compound & space group & case & method & remark & result & measured \\
\hline
Au$_3$Cs & R$\bar{3}$m & - & r2SCAN, for the best-conducting or the mean polarisation & above a zero of ε1 at 4.52 eV that is too damped to count & energy of the lowest plasmon for the best-conducting or the mean polarisation 5.87 eV & - \\
LiGeBS$_4$ & I$\bar{4}$ & - & r2SCAN+rVV10 & - & density 2.86 g/cm³; energy above competing phases -7 meV/atom; cohesive energy 4.18 eV/atom & - \\
Pd$_6$NbLi & P4/mmm & - & r2SCAN & - & magnetic moment 0.00 μB/atom & - \\
cotunnite hafnia & Pnma & - & DD-r2SCANH with spin-orbit coupling & - & calculated band gap 5.52 eV & HfO2 (phase not stated): band gap 5.6 eV (approximate, gate dielectric) \\
Fe$_3$TlTe$_3$ & P2$_1$/m & - & r2SCAN & - & volume 23.3 Å³/atom & Fe3TlTe3 (P63/m): volume 22.84 Å³/atom (diffraction) \\
ReNb$_3$ & Fm$\bar{3}$m & - & PBEsol & - & phonon-limited resistivity at 300 K along the best direction 5.55 μΩ cm; ratio of the highest to the lowest resistivity by direction 1.00; phonon-limited resistivity at 77 K by Ziman's formula 0.69 μΩ cm; rise of the phonon-limited resistivity with temperature at 300 K 0.37 % per K; Drude lifetime of the electrons at 300 K 13.8 fs; plasma energy in PBEsol 8.00 eV & - \\
Tl-2201 (Tl2201) & I4/mmm & - & PBEsol & - & volume 15.6 Å³/atom & Tl2Ba2CuO6 (Cmce): volume 15.87 Å³/atom (diffraction) \\
K3AgMg4F12 & Im-3m & - & a learned potential, quasi-harmonic to first order, on a structure that the potential relaxed and DFT didn't & - & mean linear thermal expansion at 300 K by a learned potential 17.9 10⁻⁶/K; mean Grüneisen parameter at 300 K by a learned potential 1.49; thermal pressure coefficient at 300 K by a learned potential 4.27 MPa/K; thermal expansion along a at 300 K by a learned potential 17.9 10⁻⁶/K; thermal expansion along b at 300 K by a learned potential 17.9 10⁻⁶/K; thermal expansion along c at 300 K by a learned potential 17.9 10⁻⁶/K & - \\
AgRb$_3$O & Pm$\bar{3}$m & - & HSE06 & - & volume 35.6 Å³/atom & - \\
NiCs$_2$P$_2$ & Cmcm & - & r2SCAN, of the electrons alone, at long wavelengths & - & birefringence 0.773; refractive index 2.681 & - \\
strontium orthoarsenate (Sr$_3$(AsO$_4$)$_2$) & R$\bar{3}$m & - & r2SCAN & - & hole mass in the heaviest direction 5.34 mₑ; holes' distance to the next band at their edge 0.00 eV; electrons' least distance to the next band, among the states near their edge 1.10 eV; holes' least distance to the next band, among the states near their edge 0.00 eV & - \\
HgTaS2 & Aem2 & wavelength: 1100, thickness: 10 & r2SCAN & - & contrast of the reflectance between polarisations at 1100 nm 65 points & - \\
gallium beta-alumina (Al$_{11}$GaO$_{17}$) & - & - & r2SCAN+rVV10 & - & magnetic moment 0.00 μB/atom & - \\
MgCs$_4$I$_3$Br$_3$ & R3c & - & r2SCAN & - & magnetic moment 0.00 μB/atom & - \\
Pt$_2$PdS$_6$ & P2$_1$/c & temperature: 300, bands: hse06, carriers: holes, doping: 19 & perturbation theory (r2SCAN) & - & electronic permittivity, as AMSET was given it 10.4 & - \\
Pd$_2$CaAs$_2$ & I4/mmm & compare: mixture & PBEsol & - & band gap in PBEsol 0.00 eV & band gap 0 eV (a metal, no gap) \\
Zr$_2$CaN$_3$ & Immm & - & PBEsol & - & resistivity at 300 K 22.7 μΩ cm & - \\
α-thorium orthosilicate & - & temperature: 300 & r2SCAN & - & lattice thermal conductivity in its best direction at 300 K by the Boltzmann equation in r2SCAN 17.76 W/(m K); mean lattice thermal conductivity with one isotope of each element at 300 K by the Boltzmann equation in r2SCAN 15.37 W/(m K); share of the heat-carrying phonons' scattering that is by four-phonon collisions at 300 K by the Boltzmann equation in r2SCAN 4 %; free path beyond which half of the heat is carried at 300 K by the Boltzmann equation in r2SCAN 92.0 nm & - \\
Li2Zn2Se3 & R-3m & - & HSE06+D3 & - & magnetic moment 0.00 μB/atom & - \\
Sc2CBr2 & R-3m & - & rev-vdW-DF2 & - & density 4.39 g/cm³ & - \\
Hf3InC & Pm-3m & - & PBEsol & - & formation energy -0.52 eV/atom & - \\
BaZn(BO3)F & P-6 & - & HSE06 & - & calculated band gap 5.47 eV & optical gap 5.56 eV (UV cut-off) \\
CdZnP2S6 & C2 & - & r2SCAN+rVV10 & - & electron effective mass 0.33 m_e & - \\
Tl$_2$SbF$_5$ & Fmm2 & - & vdW-DF-cx & - & formation energy -2.06 eV/atom & - \\
Fe$_2$LuB$_6$ & Immm & - & PBEsol, Reuss's bound at 300 K & - & Reuss bulk modulus at 300 K by PBEsol 245.2 GPa & - \\
stannite CdCu$_2$SiTe$_4$ & - & temperature: 600, doping: 20 & r2SCAN & - & conductivity mass with 10²⁰ electrons per cm³ at 600 K 0.29 mₑ; complexity factor with 10²⁰ electrons per cm³ at 600 K 2.2; peak power factor with electrons at 600 K for 10 fs along the best axis 16.0 μW/(cm K²); conductivity mass with 10²⁰ holes per cm³ at 600 K 0.54 mₑ; complexity factor with 10²⁰ holes per cm³ at 600 K 4.7; peak power factor with holes at 600 K for 10 fs along the best axis 41.5 μW/(cm K²) & - \\
RbC2O2 & C2/m & - & r2SCAN & - & density 2.87 g/cm³; cohesive energy 5.44 eV/atom & - \\
HfO$_5$Cl$_2$ & C2 & nonmagnetic calculation & r2SCAN & - & formation energy -1.12 eV/atom & - \\
InHfS2 & R-3m & wavelength: 633, thickness: 10 & PBEsol & - & least plasma energy over polarisations 1.71 eV; width of the clear window above the lowest plasmon 0.00 eV; reflectance at 633 nm 27 %; plasmonic quality −ε1/ε2 at 633 nm 0.00; lightness L* 67; redness a* -9 & - \\
BaLa2Sn3O10 & P4/mmm & - & a calculation of effective masses (r2SCAN on HSE06's structure, without spin-orbit coupling) & - & mean hole mass 4.32 mₑ; density-of-states mass of the electrons 0.29 mₑ; electron mass in the lightest direction 0.29 mₑ; electron mass in the heaviest direction 0.32 mₑ; electrons' distance to the next band at their edge 1.13 eV; density-of-states mass of the holes 12.58 mₑ & - \\
HoAlSiO & P4/nmm & temperature: 300 & scattering in proportion to the density of states in PBEsol with spin-orbit coupling & - & Seebeck coefficient without doping at 300 K, with scattering in proportion to the density of states -50 μV/K & - \\
CaRbSb & P4/nmm & - & r2SCAN & - & electron effective mass 0.55 m_e & - \\